Simulation summary

ZrTe2, 2D form, bilayer, 180° twist, Te above subsurface Te by PBE+D3(BJ) => electronic density of states near the Fermi level (within about 0.2 eV) 0.339 states/eV per atom, interlayer binding energy E_b of the two sheets 0.474 J/m²
Si2SnGe (Pmm2), 2 + 2 superlattice by GFN1-xTB (tight binding) => atomic volume 24.9 Å³ per atom
Cr3Si-type V3Ni by MACE-MPA-0 (machine-learned potential) => formation energy from the elements -0.15 eV per atom
Al6SnAu (P4/nmm), 2 + 2 superlattice by DFT-PBEsol (remark: doubtful: the k-mesh, or the interpolation on it, may be too coarse) => electronic density of states near the Fermi level (within about 0.4 eV) 0.420 states/eV per atom
GaSb, 2D form, double layer, interlayer rotation 180°, Sb at the Ga top site by r²SCAN+D3(BJ) => work function 4.43 eV
MoTe2, 2D form by vdW-DF-cx => VBM depth below vacuum 5.00 eV
Ag3Au3In2 (P-6m2) by DFT (r2SCAN) => atomic volume 18.4 Å³ per atom
ordered Al0.5Ga0.5P (P-4m2), (4+4) SL by PBE+D3 => harmonic mean of the directional hole effective masses 0.310 m_0
GeC, 2D form, two monolayers in the same orientation, carbon above carbon by hybrid DFT (HSE06) => calculated bandgap 2.13 eV
Pd2CoNiSi4 (P21/m), 2 + 2 superlattice by DFT-PBEsol => Ni–neighbour distance averaged over the 10 closest atoms 2.573 Å, Co–neighbour distance averaged over the 10 closest atoms 2.551 Å
NaMgSb (P4/nmm) by PET-MAD-S 1.6 (machine-learned potential) => atomic volume 27.2 Å³ per atom; vs expt.: volume 27.57 Å³/atom (diffraction)
Hf2N (P4_2/mnm) by DFT-PBEsol (remark: doubtful: it includes the strain energy of another functional's geometry) => formation energy from the elements -1.39 eV per atom